DFT results

Calculations on MnCdO₂ (R-3m) (+2.4% biaxial strain in the (0001) plane) with AM05 yield a largest spin moment on one atom of 4.147 μB. With GGA-PBEsol, we obtain for CoLi₂Cl₄ (Cmmm) (-4.5% biaxial strain in the (001) plane) a largest spin moment on one atom of 2.436 μB. When unstrained CoLi2Cl4 (low temperature orthorhombic, Cmmm) is measured, the ordered moment is 2.19 μB (for Co, 3.5 K, neutron powder diffraction). Calculations on CoLiF₄ (P2₁/c) with RPBE (remark: not the ground state) yield a largest spin moment on one atom of 3.105 μB. As measured, CoLiF4 (P21/c) has an ordered moment of 3.62 μB (for Co, at 2 K, by neutron diffraction, on a powder). With GGA-PBE, we obtain for MnMgSeTe (Pm) (+2% uniaxial strain along [001], other dimensions held) a largest spin moment on one atom of 4.637 μB. With PBE+U, we obtain for Ni₂Sr₂GeO₇ (P2₁) a largest spin moment on one atom of 2.070 μB. With GGA-PBEsol, we obtain for Li2MnCl4 (Fmmm) a largest spin moment on one atom of 4.529 μB. With AM05, we obtain for FeLiCs₂F₆ (P-3m1) a largest spin moment on one atom of 4.111 μB. Calculations on SnVS₄ (P3m1) (-1.5% biaxial strain in the (0001) plane) with GGA-PBEsol yield a largest spin moment on one atom of 1.026 μB.